Simulation summary

| Crystal | Space group | observed | Method | Bulk modulus [GPa] |
|---|---|---|---|---|
| PbSi2CGe2 | P3m1, no. 156 | - | GGA-PBE | 71 |
| In4GaAlN6 | P3m1, no. 156 | - | PET-MAD-S 1.6 (machine-learned potential) | 154 |
| BiSb | Fm-3m | - | PBE+D3(BJ) | 57 |
| Cu2NiO3 | P42/mmc | - | GGA-PBE | 155 |
| VSiC2 | P3m1, no. 156 | - | PET-OMat-S (machine-learned potential) | 195 |
| ordered Si0.5Ge0.5 | Cm, no. 8 | - | GFN1-xTB (tight binding) | 77 |
| InGaAlAs3 | P3m1, no. 156 | - | GFN1-xTB (tight binding) | 60 |
| LaBiAl2O6 | P4/mmm | - | SevenNet-0 (machine-learned potential) | 198 |
| SnSSe | P2/m, no. 10 | - | PBE+D3(BJ) | 34 |
| ordered Sn0.25Ge0.125Si0.625 | P3m1, no. 156 | - | SevenNet-l3i5 (machine-learned potential) | 58 |
| omega-Ti | - | bulk modulus 107 GPa (equation of state from high pressure-temperature diffraction) | GFN1-xTB (tight binding) | 143 |
| ordered Mg0.75Zn0.25O | Pm-3m, no. 221 | - | PET-OMat-S+D3(BJ) (machine-learned potential) | 171 |